{"compound": "Ga2AlAs2Sb", "space_group": "I-4m2", "method": "PET-OMat-S+D3(BJ) (machine-learned potential)", "volume per atom [Å³ per atom]": 24.8}
{"compound": "ordered ZnS₀.₅Se₀.₅", "space_group": "R3m", "system": "neutral H interstitial, 28-atom cell, from the pure elements", "method": "MACE-MPA-0 (machine-learned potential)", "E_f [eV]": 1.17}
{"compound": "Cs2PtC2", "space_group": "P-3m1", "system": "(11-20) surface, 8.6 Å film", "method": "r²SCAN", "EA [eV]": 1.25}
{"compound": "ordered Ta₀.₅Nb₀.₅WS₄", "space_group": "P1", "system": "Sc incorporated on the W sublattice (site 2 of 2), 1 in 4", "method": "LDA", "density of states within about 0.4 eV of the Fermi energy [states/eV per atom]": 0.465}
{"compound": "double perovskite Cs₂NaScF₆", "method": "HSE", "computed energy gap [eV]": 9.55}
{"compound": "ZrTa₂C₃", "space_group": "I4/mmm", "system": "(001)-oriented surface, 20.3 Å film", "method": "LDA", "remark": "doubtful: it includes the strain energy of another functional's geometry", "surface energy per unit area [J m⁻²]": 2.15}
{"compound": "ZrNI", "space_group": "R3̄m", "system": "2D sheet, 2 layers", "method": "PBE+D2", "VBM depth below vacuum [eV]": 5.06}
{"compound": "2H beta-GaSe", "system": "2D sheet, 1 layer", "measured": "GaSe (P-6m2): ionisation energy = 5.4 eV (ultraviolet photoemission in ultrahigh vacuum)", "method": "optB86b-vdW", "VBM depth below vacuum [eV]": 6.01}
{"compound": "ordered InP₀.₅As₀.₅", "space_group": "Pmn2₁", "method": "PET-OMAD-S (machine-learned potential)", "incompressibility [GPa]": 59}
{"compound": "zinc-blende BeS", "space_group": "F-43m", "system": "(110) surface, 15.5 Å film", "method": "r²SCAN", "VBM depth below vacuum [eV]": 6.74}
{"compound": "NaYSeS", "space_group": "Cm", "method": "r²SCAN", "mean clamped-ion dielectric constant": 5.050, "long-wavelength index of refraction (isotropic average)": 2.247}
{"compound": "TaNbAsP", "space_group": "Imm2", "system": "(010) surface, 6.8 Å film", "method": "GGA-PBE", "density of states within about 0.2 eV of the Fermi energy [states/eV per atom]": 0.557}
{"compound": "AlInO₃", "space_group": "P6₃/mmc", "system": "(101̄0)-oriented surface, 5.7 Å film", "method": "HSE06@PBE", "EA [eV]": 4.06}
{"compound": "TlGaTe₂", "space_group": "I4/mcm", "measured": "band gap = 1.2 eV (indirect)", "method": "HSE06@PBE", "computed energy gap [eV]": 0.51}
{"compound": "ZrN", "space_group": "P6₃/mmc", "system": "B incorporated on the N sublattice, under +0.8% of biaxial strain in the (0001) plane, 1 in 18", "method": "GGA-PBEsol", "substitution energy [eV]": 3.27}
{"compound": "ordered ZrSnS₃.₅Se₀.₅", "space_group": "P3m1", "method": "PBE+D3(BJ)", "a [Å]": 3.660, "cell parameter along the c axis [Å]": 23.34}
{"compound": "ordered CdSe₀.₆Te₀.₄", "space_group": "Imm2", "system": "(100)-oriented surface, 4.5 Å film", "method": "GGA-PBE", "VBM depth below vacuum [eV]": 5.61}
{"compound": "ordered GeS₀.₂₅Se₀.₂₅Te₀.₅", "space_group": "Pm", "system": "neutral Te antisite on the Se site, 32-atom cell, from the pure elements", "method": "GGA-PBE", "remark": "doubtful: it includes the strain energy of another functional's geometry", "E_f [eV]": 0.32}
{"compound": "SnSi₂Ge₃", "space_group": "P3m1", "system": "(112̄0)-oriented surface, 6.1 Å film, hydrogen-capped", "method": "r²SCAN", "VBM depth below vacuum [eV]": 4.84}
{"compound": "beta-SiC", "system": "neutral H interstitial, 54-atom cell, C-rich", "method": "WC", "remark": "doubtful: it includes the strain energy of another functional's geometry", "E_f [eV]": 2.37}
{"compound": "Ag3Au", "system": "(111) film, about 9 Å thick, with Al for the outermost Au", "method": "GGA-PBE", "computed energy gap [eV]": 0.00}
{"compound": "zinc-blende SiGe", "space_group": "F-43m", "system": "(110) surface, 3.9 Å film, hydrogen-capped", "method": "HSE06@PBE", "VBM depth below vacuum [eV]": 5.36}
{"compound": "PbCdHgZn3Se6", "space_group": "Cm", "method": "GGA-PBE", "volume per atom [Å³ per atom]": 27.1}
{"compound": "BN", "space_group": "P6̄m2", "measured": "BN (phase not stated): formation enthalpy = -252 kJ/mol (298 K)", "method": "SevenNet-l3i5 (machine-learned potential)", "remark": "doubtful: it includes the strain energy of another functional's geometry", "heat of formation [eV atom⁻¹]": -1.30}